formula  symmetry  experiment  method  calculated energy band gap [eV]
ClNNa<sub>2</sub>O<sub>3</sub>  P2/c  -  hybrid DFT (HSE06)  5.15
arsenopyrite-type RuSbTe  P2<sub>1</sub>/c  band gap 0.5 eV  hybrid DFT (HSE06)  1.07
B<sub>8</sub>MgO<sub>6</sub>  P-3  -  DFT (r2SCAN)  2.98
BiTe  P-3m1  -  vdW-DF-cx  0.00
AuCs<sub>3</sub>Sn<sub>4</sub>  Pmmn  -  hybrid DFT (HSE06)  1.03
Br<sub>5</sub>Nb  C2/m  Br5Nb (phase not stated): band gap 2.0 eV  hybrid DFT (HSE06)  2.40
Li<sub>4</sub>O<sub>5</sub>Te  P-1  -  hybrid DFT (HSE06)  5.06
Ba<sub>3</sub>H<sub>2</sub>O<sub>5</sub>Sc<sub>2</sub>  I4/mmm  -  r2SCAN+rVV10  1.97
Na<sub>2</sub>O<sub>20</sub>PSi<sub>2</sub>Sr<sub>2</sub>Ti<sub>4</sub>V  P1  -  GW (G0W0@r2SCAN)  5.05
cotunnite-type Br<sub>2</sub>Pb  -  band gap 4.1 eV (8 K, two-photon excitation spectroscopy)  HSE06+D3  4.08
Cd<sub>8</sub>O<sub>11</sub>Rb<sub>6</sub>  P2<sub>1</sub>/c  -  hybrid DFT (HSE06)  2.03
LiZn3AsSe2  Imm2  -  DD-RSH-CAM with spin-orbit coupling  2.18
CCdN<sub>2</sub>  R3m  -  hybrid DFT (HSE06)  2.93
FO<sub>2</sub>V  Cc  -  DD-r2SCANH  3.58
Br<sub>2</sub>H<sub>2</sub>Th  P-4m2  -  hybrid DFT (HSE06)  3.29
Ca2Al2O5  Ima2  -  GW (G0W0@r2SCAN)  6.40